DFT results

| formula | space group | system | experiment | theory | mean atomic volume [A^3/atom] |
|---|---|---|---|---|---|
| Zr4GeSb7 | Pm | +1.6% biaxial strain in the (001) plane | - | DFT (PBEsol) | 23 |
| K2SnI6 | P4/mnc | - | - | MACE-MPA-0 (machine-learned potential) | 45 |
| CoWP | Pnma | - | - | DFT (PBE) | 12 |
| inverse perovskite InTi3N | - | +1.5% uniaxial strain along [110] | - | SevenNet-0+D3(BJ) (machine-learned potential) | 14 |
| γ-CuTi-type AgZr | - | - | volume = 19.85 Å³/atom (diffraction) | r2SCAN meta-GGA | 20 |
| AlIn2As2Sb | Imm2, orthorhombic | +2.4% uniaxial strain along [001] | - | r2SCAN+rVV10 | 29 |
| AlLa5O9 | P3m1, trigonal | - | - | AM05 | 15 |
| Ga3Al2P4As | Cm | +3% uniaxial strain along [001] | - | GFN1-xTB (tight binding) | 23 |
| Cu3Au-type InMg3 | - | - | - | PET-MAD-S 1.6 (machine-learned potential) | 22 |
| ordered Ga0.5Al0.5Sb | P3m1, trigonal | - | - | DFT (PBEsol) | 29 |
| Co6Mn11Er2C3 | R-3m, rhombohedral | - | - | DFT (PBE) | 12 |
| Nb2Ta2C3 | I4/mmm, tetragonal | - | - | DFT (PBEsol) | 12 |
| NiO2 | Fd-3m, cubic | - | - | DFT (PBE) | 11 |
| rutile GeO2 | P42/mnm | +0.75% biaxial strain in the (001) plane | unstrained GeO2 (P42/mnm): volume = 9.26 Å³/atom (diffraction) | rigid-ion Morse (force field) | 10 |
| RuBr3 | P63/mcm | -1.2% biaxial strain in the (0001) plane | unstrained RuBr3 (P63/mcm): volume = 26.69 Å³/atom (293 K, diffraction) | DFT-LDA | 23 |
| SeS | C2, monoclinic | C2 order with 100% unlike pairs | - | PBE+D3(BJ) | 23 |